compound & symmetry & theory & remark & result & experiment \\
\hline
Rb3BaI5 & #194 & r2SCAN & - & V/N 59.1 Å³/atom & - \\
KPt3P & P4/nmm & r2SCAN & - & V/N 18.1 Å³/atom & - \\
β-sodium ferrite & - & PBE+U & - & mass density 3.27 g/cm^3 & density = 3.36 g/cm³ (β, orthorhombic, calculated from X-ray cell) \\
HfTaO3N & #4 & HSE06 & - & V/N 10.8 Å³/atom & - \\
BiCmBr6 & R3 & HSE06+D3 & - & calculated band-gap energy 4.37 eV & - \\
silver aluminium telluride (AgAlTe2) & #122 & r2SCAN+rVV10 & - & calculated band-gap energy 1.71 eV & band gap = 2.2 eV (chalcopyrite) \\
hydrogen iodide (HI) & #36 & HSE06+D3 & - & calculated band-gap energy 4.16 eV & - \\
LuBi2O4Cl & #123 & HSE06 & - & V/N 16.4 Å³/atom & volume = 16.18 Å³/atom (diffraction) \\
NdCd2 & #227 & PBE & 4f moments left out & net magnetic moment μ 0.00 Bohr magnetons per atom & - \\
Li10Ge5IrO18 & #1 & r2SCAN & - & calculated band-gap energy 0.39 eV & - \\
NaGaTe2 & #140 & r2SCAN+rVV10 & - & mass density 5.10 g/cm^3; decomposition energy (negative if stable) -3 meV/atom; cohesive energy per atom 3.00 eV/atom & - \\
NaBa3N & #194 & PBE & - & E_f -0.30 eV/atom & - \\
Co3Fe3O8 & #8 & r2SCAN & - & net magnetic moment μ 0.36 Bohr magnetons per atom & - \\
Mg2SbN3 & #136 & r2SCANh & - & V/N 14.0 Å³/atom & - \\
samarium ditelluride (SmTe2) & #139 & PBE & 4f moments left out & net magnetic moment μ 0.00 Bohr magnetons per atom & - \\
chromium antimonate (CrSbO4) & #109 & PBE & - & net magnetic moment μ 0.00 Bohr magnetons per atom & - \\
Hf3Sn & Pm-3n & r2SCAN & - & V/N 21.6 Å³/atom & - \\
Cu2GaAlS4 & #82 & HSE06 & - & E_f -0.86 eV/atom & - \\
AgTe3 & #14 & r2SCAN & - & V/N 34.8 Å³/atom & AgTe3 (R3m): volume = 28.44 Å³/atom (diffraction) \\
LiMnSb & P4222 & r2SCAN & - & maximum altermagnetic spin splitting 0.24 eV; average altermagnetic spin splitting 0.031 eV; stabilization energy of the best altermagnetic state over the best non-altermagnetic state 11.6 meV per magnetic atom & - \\
caesium hexafluorohafnate (Cs2HfF6) & #225 & HSE06 & - & calculated minimum direct band gap 9.48 eV & - \\
CeB3CN3 & #190 & PBE & - & net magnetic moment μ 0.00 Bohr magnetons per atom & - \\
Ti5Ge3 & P63/mcm & r2SCAN & - & G 88 GPa; modulus of elasticity 217 GPa & - \\
BeClF & #14 & r2SCANh & - & calculated band-gap energy 7.99 eV & - \\
Fe2O3 & Ia-3 & r2SCAN+U & - & mass density 5.07 g/cm^3 & Fe2O3 (haematite, R-3c): density = 5.3 g/cm³ (specific gravity) \\
Rb4CuO4 & P-1 & r2SCAN & - & mass density 4.15 g/cm^3; decomposition energy (negative if stable) 67 meV/atom; cohesive energy per atom 3.12 eV/atom & - \\
Co4Fe5Ge3O16 & #8 & r2SCAN+U & - & calculated band-gap energy 0.83 eV & - \\
Lu4Bi3 & I-43d & r2SCAN+rVV10 & - & maximum on-site magnetic moment 0.33 Bohr magnetons; saturation magnetization 0.17 T; modulus of the electron spin polarization P(EF) 1 %; energy change from FM to the most stable non-FM ordering 23 meV per magnetic atom & - \\
LiMgNiIn & #216 & r2SCAN & - & net magnetic moment μ 0.00 Bohr magnetons per atom & - \\
Sc6AlSn & #187 & PBE & - & V/N 22.4 Å³/atom & - \\
EuCd2 & #74 & r2SCAN & - & maximum on-site magnetic moment 6.92 Bohr magnetons; saturation magnetization 0.00 T; modulus of the electron spin polarization P(EF) 0.0 %; energy change from FM to the most stable non-FM ordering -4 meV per magnetic atom & - \\
Pd5In3 & #55 & PBE & - & net magnetic moment μ 0.00 Bohr magnetons per atom & - \\